We ran r2SCAN+rVV10 on rhombohedral YLaON (space group R3m) and found that its volume is 15.7 Å³ per atom.

We ran DFT (r2SCAN) on tetragonal GaMg2ScY2 (space group P4/mmm) and found that its volume is 24.4 Å³ per atom.

When ZrS2 (space group P-3m1) is calculated with HSE06+D3, the volume is 21.4 Å³ per atom.

When Li2CuCoO4 (space group Imma) (no spin) is calculated with r2SCAN+U, the volume is 8.4 Å³ per atom.

When tetragonal InCuGe2P4 (space group I-4) is calculated with hybrid DFT (HSE06), the volume is 20.7 Å³ per atom.

When rhombohedral Lu2PS (space group R-3m) is calculated with DFT (r2SCAN), the volume is 20.2 Å³ per atom.

We ran r2SCAN+rVV10 on trigonal MoSe2 (space group P31m) and found that its volume is 21.2 Å³ per atom.

When rhombohedral NiPo2Cl (space group R-3m) is calculated with DFT (r2SCAN), the volume is 25.0 Å³ per atom.

When monoclinic Be2LiF5 (space group C2/c) is calculated with r2SCAN+rVV10, the volume is 10.8 Å³ per atom.

When hexagonal AlNi2Si (space group P63/mmc) is calculated with DFT (r2SCAN), the volume is 12.0 Å³ per atom.

When orthorhombic Nb2Ra2O7 (space group Cmc21) is calculated with DFT (r2SCAN), the volume is 16.0 Å³ per atom.

We ran DFT (r2SCAN) on orthorhombic Zn3Cu (space group Pmm2) and found that its volume is 13.2 Å³ per atom.

When monoclinic Nb4Ag3RbO12 (space group Pm) is calculated with DFT (r2SCAN), the volume is 12.7 Å³ per atom.

We ran DFT (r2SCAN) on rhombohedral BiLiTe2 (space group R-3m) and found that its volume is 29.9 Å³ per atom.

We ran DFT (r2SCAN) on PbVO4 (space group P-3) and found that its volume is 16.1 Å³ per atom.

We ran DFT (r2SCAN) on orthorhombic CoP2 (space group Pnnm) and found that its volume is 13.0 Å³ per atom.

When hexagonal Ta2CAs (space group P63/mmc) is calculated with DFT (r2SCAN), the volume is 14.2 Å³ per atom.

We ran r2SCAN+rVV10 on LiSn2As3O12 (space group Cmm2) and found that its volume is 10.1 Å³ per atom.

We ran r2SCAN+rVV10 on tetragonal Th2PoTe (space group P4/mmm) and found that its volume is 29.4 Å³ per atom.

We ran DFT (r2SCAN) on trigonal SnNa6As (space group P321) and found that its volume is 27.7 Å³ per atom.

We ran DFT (r2SCAN) on PbNbS2 (space group P-6m2) and found that its volume is 21.5 Å³ per atom.

When orthorhombic Hf3CON (space group Imm2) is calculated with DFT-PBE, the volume is 12.2 Å³ per atom.

We ran DFT (r2SCAN) on hexagonal NbNaO2 (space group P-6m2) and found that its volume is 10.9 Å³ per atom. As measured, NbNaO2 (P63/mmc) has a volume of 11.01 Å³/atom (diffraction).

When rhombohedral PaCuCl6 (space group R3) is calculated with DFT (r2SCAN), the volume is 27.0 Å³ per atom.

When orthorhombic AlNaK2As2 (space group Ibam) is calculated with r2SCAN+rVV10, the volume is 26.6 Å³ per atom.

We ran r2SCAN+rVV10 on rhombohedral RhSc3O6 (space group R-3) and found that its volume is 11.6 Å³ per atom.

When monoclinic RhSiP3 (space group P21) is calculated with DFT (r2SCAN), the volume is 16.0 Å³ per atom.

When CoAlV2O8 (space group C2/m) (no spin) is calculated with DFT (r2SCAN), the volume is 9.4 Å³ per atom.

We ran DFT (r2SCAN) on As8O11 (space group P1) and found that its volume is 17.4 Å³ per atom.

We ran DFT (r2SCAN) on calcium ferrite-type TiScNaO4 and found that its volume is 11.1 Å³ per atom.

We ran DFT (r2SCAN) on orthorhombic TaTiH4 (space group Pmmn) and found that its volume is 7.4 Å³ per atom.

We ran DFT (r2SCAN) on tetragonal W2PbRaO8 (space group I-4) and found that its volume is 16.5 Å³ per atom.